Pb6S5Se in Pmmm, P substituting for S (site 3 of 3), 1 in 10 / MACE-MPA-0 (machine-learned potential) / energy of substitution: 1.59 eV
GeAs2Te4 in R-3m, No. 166, C dopant on an As site, 1 out of 8 / r2SCAN+rVV10 / unit-cell edge length a: 4.071 angstrom / cell length c: 40.45 angstrom / average nearest-neighbor distance at the 6-coordinate dopant site: 3.002 angstrom / volume change per atom: -0.823 %
ZrCu3 in P63/mmc, No. 194 / DFT (PBEsol) / atomic volume: 14.2 Å³/atom
Mg3Y3Zn2Al, (10-10) film, thickness ≈ 13 Å, indices referred to the ordered cell / DFT (PBEsol) / unit-cell edge length a: 4.061 angstrom / b: 7.579 angstrom / mean nearest-neighbour distance: 2.867 angstrom / out-of-plane distance between the outermost atoms: 11.67 angstrom
Ni5Cu4 in I4/mmm, No. 139, (001) surface plane, 3.5 Å thick film / DFT (PBEsol) / mean nearest-neighbour distance: 2.377 angstrom / separation of the film's two opposite outermost atomic planes: 1.796 angstrom / separation of the closest pair of atoms: 2.344 angstrom
Bi3Sb3S4Te5 in P1, No. 1, sheet, 2-layer-thick film / SCAN (remark: doubtful) / electron affinity (EA): 4.37 eV
wolframite-type ScNbO4 in P2/c / DFT-LDA / computed widest band gap in the vicinity of the Fermi level: 3.469 eV / computed electronic gap between occupied and empty levels: 3.469 eV; vs observed: band gap 4.8 eV (monoclinic wolframite-type, powder, UV-vis diffuse reflectance)
ScZr3O in Pm-3m / DFT-LDA / near-Fermi-level density of states (DOS, window half-width ≈ 0.4 eV): 0.986 states/eV per atom
hexagonal iron monogermanide in P6/mmm, No. 191, (10-11) surface plane, 10.6 Å thick film / HSE12s / net magnetization: 1.35 μB per atom
Ca2Au4AgAl3 in C222, No. 21, In dopant on an Au site (site 2 of 3), 1 out of 12 / r2SCAN+SOC / near-Fermi-level density of states (DOS, window half-width ≈ 0.4 eV): 0.392 states/eV per atom
MnCo3 in P-6m2, (11-20) surface, 3.7 Å film / DFT (PBEsol) / mean nearest-neighbour distance: 2.357 angstrom / separation of the film's two opposite outermost atomic planes: 2.984 angstrom / separation of the closest pair of atoms: 2.306 angstrom
In5AlN5As in P1, No. 1, neutral In vacancy (site 3 of 5), 24-atom simulation cell / HSEsol+SOC (remark: doubtful: a missing or small moment may come from starting with too little spin, or none) / near-Fermi-level density of states (DOS, window half-width ≈ 0.4 eV): 0.237 states/eV per atom
LaIrPd in Imma / DFT (PBEsol) / bulk modulus B0: 158 GPa
TaNO in C2/m, No. 12, Bi dopant on a Ta site (next to 4 N and 2 O), 1 out of 16 / optB88-vdW (remark: doubtful: it includes the strain energy of another functional's geometry) / energy of substitution: 7.56 eV
ordered In0.5Al0.5P0.5As0.5 in I212121, No. 24, Sb dopant on an As site, 1 out of 10 / LC-ωPBE / computed widest band gap in the vicinity of the Fermi level: 6.120 eV / computed electronic gap between occupied and empty levels: 6.120 eV
ordered Rb0.5Na0.5MgP in P4mm, No. 99, Ba dopant on a Rb site, 1 out of 8 / ωB97X (remark: doubtful: the k-mesh, or the interpolation on it, may be too coarse) / computed widest band gap in the vicinity of the Fermi level: 2.840 eV / total magnetic moment per cell: 1 μ_B / max. atomic spin moment ms: 0.017 μ_B